First-principles data

PBEsol run on Ti2S2SeTe (space group P3m1), on the lattice of Hf2S2SeTe finished: calculated bandgap = 0.00 eV
HSE06 run on Zr2Zn2GaGe (space group P-6m2) finished: calculated bandgap = 0.00 eV
r2SCAN run on Hf2ZrWN4 (space group P3m1, No. 156) finished: mean atomic volume = 11.3 Å³ per atom
PBEsol run on α-scandium finished: basal-plane resistivity due to electron-phonon scattering at 300 K = 61.78 uOhm cm, ρ_ph(300 K) along c = 23.58 uOhm cm, electron-phonon interaction constant lambda = 0.492, electron mean free path (EMFP) at 300 K = 2.345 nm [measured: resistivity 70.9 μΩ cm (in the basal plane, 295 K, handbook value), resistivity 26.88 μΩ cm (hcp, α, along c, 300 K)]
HSE06+D3(BJ) run on Sc2SnSi3O11 (space group P1, No. 1), keeping the Al2SnSi3O11 lattice finished: calculated minimum vertical band gap = 5.578 eV
PBEsol run on Al7NP3As3 (space group R3m, No. 160) finished: bulk modulus = 85 GPa
r2SCAN run on Ga3AlAs4 (space group Amm2, No. 38) finished: lowest q = 0 optical phonon frequency ν_opt (minus sign if imaginary) = 63.82 cm⁻¹, average κ_L at 300 K = 34.90 W/m-K, average lattice thermal conductivity of the isotopically pure crystal at 300 K = 35.59 W/m-K
r2SCAN run on Mg3CdSe4 (space group R-3m, No. 166) finished: enthalpy of formation = -1.25 eV per atom
r2SCAN run on 2H-CuAlO2 (space group P63/mmc), -4.5% uniaxial strain along [1-100] finished: calculated minimum vertical band gap = 2.726 eV
HSE06 run on Be2Mg2STe3 (space group Pmm2) finished: calculated bandgap = 2.36 eV
PET-OMat-S (machine-learned potential) run on Zn2PdPt3Si4 (space group C2) finished: enthalpy of formation = -0.48 eV per atom
PBEsol run on CuGaC4N4 (space group P-43m, No. 215) finished: mean atomic volume = 19.5 Å³ per atom
MS-PBEl run on Ti5W3 (space group Cmmm, No. 65) finished: DOS within ~0.2 eV of E_F = 1.202 states/eV per atom
TASK run on Na3LiH4Se4 (space group P1, No. 1) (remark: doubtful) finished: hole effective mass m_h* harmonically averaged over directions = 1.718 m_0
HSE06 run on Hg4S3Te (space group P3m1, No. 156) finished: calculated bandgap = 0.00 eV
MACE-MPA-0 (machine-learned potential) run on TiSi2Se6 (space group P-31m) finished: shear modulus (VRH average) = 28.29 GPa, polycrystalline Young's modulus (Hill) = 75.18 GPa, c11 = 111.9 GPa, c12 = 55.82 GPa, c13 = 55.24 GPa, c33 = 102.0 GPa